With HSE06, we obtain for SrAuP(001) surface (No. 198) (6.5 Å thick layer) a theoretical direct band gap of 0.958 eV.
With r²SCAN+D4, we obtain for Sb substituting for Se (site 1 of 2) in Cu3PS2Se2 (Pmn21) (1 in 8) (remark: doubtful: the moment doesn't fit the electron count, so bands are partly filled on this k-mesh) a net spin magnetisation per cell of 0.852 Bohr magnetons and a highest spin moment of any atom of 0.160 Bohr magnetons.
Calculations on a Si-for-Sb substitution (site 3 of 3) in ordered InAs0.5Sb0.5 (No. 6) (1 out of 6) with r²SCAN yield a theoretical electronic gap between occupied and empty levels of 0.000 eV.
Calculations on CaLa2HfO6 (No. 146) with HSE06 yield a theoretical largest eigenvalue gap in the neighborhood of the Fermi level of 6.062 eV and a theoretical electronic gap between occupied and empty levels of 6.062 eV.
Calculations on a (100)-oriented slab of Sc2Pt2Ga (roughly 8 angstroms thick, using the ordered phase's crystallographic axes, outermost gallium atoms replaced by aluminum) with r²SCAN yield an E_vac − EF of 4.24 eV.
Calculations on a (100) slab of iron platinum (FePt) (No. 12) (13.0 Å thick layer) with PBEsol yield an E_vac − EF of 5.14 eV.
Calculations on a sheet of orthorhombic SiP2 (Pnma) (1 layer) with HISS yield an ionization potential of 6.44 eV.
Calculations on In2Ga3PAs4(100) surface (No. 44) (8.2 Å thick layer) with PBEsol yield an E_vac − E_CBM of 4.04 eV.
Calculations on Mn2Ga2Si(0001) surface (No. 164) (14.9 Å thick layer) with PBEsol yield a surface formation energy of 1.78 J m⁻².
Measurements on Ti2GaN (P63/mmc) find a = 3, c = 13.3 Å and a density of 5.75 g/cm³ (theoretical density from lattice parameters). With r²SCAN, we obtain for Ti2GaN (P63/mmc) a length of lattice vector a of 2.997 Å, a unit-cell edge length c of 13.25 Å, a theoretical density of 5.781 g/cc, an avg. NN distance rNN of 2.252 Å and a minimum distance between any two atoms of 2.080 Å.
Experimentally, PdCoO2 (R-3m) has a = 2.831, c = 17.746 Å (delafossite 3R, hexagonal setting, powder X-ray diffraction). Calculations on delafossite PdCoO2 (No. 166) with r²SCAN yield a length of lattice vector a of 2.825 Å and a unit-cell edge length c of 17.76 Å.
Calculations on gamma-molybdenum monocarbide with HSE06 yield an electronic density of states near the Fermi level (within about 0.4 eV) of 0.158 states/eV per atom, a shear modulus (VRH average) of 276.9 GPa, a Hill Young's modulus EH of 672.7 GPa, a stiffness matrix element C11 of 695.9 GPa, a stiffness matrix element C12 of 240.7 GPa and a stiffness matrix element C13 of 178.5 GPa.